Measurements on Ag2HgI4 (I-4) find a band gap of 2.45 eV (nanostructure, diffuse reflectance).
Q: What does HSE12s give for Ag₂HgI₄ in #121?
A: The computed minimum direct band gap is 2.436 eV.

Q: What does HSE06+D3 give for an ultrathin sheet of SnGeSe₄ in #15 (2 layers thick)?
A: The computed minimum direct band gap is 1.080 eV.

Task: estimate the HSE12s result for the (112̄0) face of TlPtAsO₆ in #149 (film thickness 10.2 Å).
Answer: computed minimum direct band gap 1.909 eV

Q: What does HISS give for the (110) surface of Cd2ZnSSe2 in Cmc21 (6.2 Å film)?
A: The computed minimum direct band gap is 2.961 eV.

Q: What does hybrid DFT (HSE06) give for the (001) face of RaAg₂SiSe₄ in #23 (film thickness 4.2 Å)?
A: The computed minimum direct band gap is 3.056 eV.

Q: What does DFT (PBEsol) give for monoclinic fergusonite LuNbO₄?
A: The computed minimum direct band gap is 3.676 eV.

Measurements on Al0.4Ga0.6Sb (alloy, F-43m) find a band gap of 1.16 eV (300 K, cast ingot, p-type 8.6e17 to 2.8e18 cm-3, optical).
Q: What does HISS give for the (100) face of Ga₃Al₂Sb₅ in #5 (film thickness 4.8 Å)?
A: The computed minimum direct band gap is 0.398 eV.

In experiments on Sc2Se3 (Fddd), the band gap is 2.13 eV.
Q: What does DFT (PBEsol) give for Sc₂Se₃ in #11?
A: The computed minimum direct band gap is 0.854 eV.

Task: estimate the TASK result for the (100) face of MgSeO₃ in #62 (film thickness 8.8 Å).
Answer: computed minimum direct band gap 4.469 eV

Task: estimate the DFT-LDA result for Cu₂HgSiSSe₃ in #8.
Answer: computed minimum direct band gap 0.254 eV

Q: What does HSE03 give for the (112̄0) face of Al₅P₂Sb₃ in #160 (film thickness 6.2 Å)?
A: The computed minimum direct band gap is 0.518 eV.

Task: estimate the HISS result for SrZn₂F₆ in #162.
Answer: computed minimum direct band gap 8.429 eV

Q: What does hybrid DFT (HSE06) give for the (100) surface of Na3TaS4 in I-42m (9.2 Å film)?
A: The computed minimum direct band gap is 2.605 eV.

Task: estimate the HSE12 result for the (100) face of Mg₂Zn₃S₄Se in #119 (film thickness 5.8 Å).
Answer: computed minimum direct band gap 3.605 eV

Task: estimate the HSEsol result for the (001) face of InAlSe₂ in #15 (film thickness 12.3 Å).
Answer: computed minimum direct band gap 1.793 eV

Q: What does HISS give for the (010) face of Ba₂CaF₆ in #71 (film thickness 8.9 Å)?
A: The computed minimum direct band gap is 5.263 eV.

Q: What does hybrid DFT (HSE06) give for the (010) face of Al₅P₃As₂ in #8 (film thickness 3.9 Å)?
A: The computed minimum direct band gap is 3.023 eV.

Q: What does DFT (r2SCAN) give for the (010) face of Cs₂BeO₂ in #12 (film thickness 8.8 Å)?
A: The computed minimum direct band gap is 2.442 eV.

Task: estimate the DFT-LDA result for the (112̄0) face of Li₂Ba₂PSb in #187 (film thickness 4.7 Å).
Answer: computed minimum direct band gap 0.727 eV

Measurements on bulk YTaN2O (alloy, Pnma) find a band gap of 2.1 eV (diffuse reflectance).
Q: What does HSEsol give for the (110) face of YTaN₂O in #26 (film thickness 6.3 Å)?
A: The computed minimum direct band gap is 3.242 eV.

In experiments on bulk MgGeO3 (Pbca), the optical gap is 5.68 eV (polycrystal, 295 K, diffuse reflectance).
Q: What does DFT (r2SCAN) give for the (101̄1) face of ilmenite-type MgGeO₃ (film thickness 16.4 Å)?
A: The computed minimum direct band gap is 3.247 eV.

Task: estimate the hybrid DFT (HSE06) result for the (110) surface of Cd2SeTe in I-42d (6.7 Å film).
Answer: computed minimum direct band gap 2.246 eV

Q: What does DFT (r2SCAN) give for the (112̄0) face of Pb₂CdSn₂S₅ in #166 (film thickness 8.1 Å)?
A: The computed minimum direct band gap is 1.580 eV.

Q: What does hybrid DFT (HSE06) give for the (010) face of Pb₅Sn₂Se₇ in #12 (film thickness 13.4 Å)?
A: The computed minimum direct band gap is 1.107 eV.